Calculated properties

At the DFT (r2SCAN) level, Ta8Al (I4/mmm) (-1% biaxial strain in the (001) plane) shows a mean atomic volume of 17.7 Å³/atom.
At the SevenNet-l3i5+D3(BJ) (machine-learned potential) level, LaBr3 (Cmcm) shows a mean atomic volume of 30.5 Å³/atom. When LaBr3 (P63/m) is measured, the volume is 30.98 Å³/atom (diffraction).
At the DFT (PBEsol) level, wurtzite SiC (+2.4% [1-100] uniaxial strain) shows a mean atomic volume of 10.5 Å³/atom. Experimentally, unstrained SiC (P63mc) has a volume of 10.34 Å³/atom (diffraction).
At the PET-MAD-S 1.6 (machine-learned potential) level, MgHgSnPbP4 (I-4) shows a mean atomic volume of 26.0 Å³/atom.
According to DFT (r2SCAN), Sr4MgZnAl2In4 (P1) has a mean atomic volume of 27.9 Å³/atom.
At the DFT (r2SCAN) level, Fe6Ga3AlV2 (Immm) (remark: doubtful) shows a mean atomic volume of 12.1 Å³/atom.
According to HSEsol, CoNi5 (P4/mmm) has a mean atomic volume of 10.6 Å³/atom.
According to SOGGA, MnCo (P4/mmm) has a mean atomic volume of 10.0 Å³/atom.
At the MACE-MPA-0 (machine-learned potential) level, ordered Ge0.8Si0.2 (I4/mmm) shows a mean atomic volume of 19.1 Å³/atom.
At the DFT (r2SCAN) level, Ir2RhZn (I-4m2) shows a mean atomic volume of 13.8 Å³/atom.
According to PET-MAD-S 1.6 (machine-learned potential), Ga2Al2AsSb3 (P3m1) ((11-20) in-plane biaxial strain of +2%) has a mean atomic volume of 28.5 Å³/atom.
At the DFT (PBEsol) level, Ta6CN5 (R32) shows a mean atomic volume of 10.7 Å³/atom.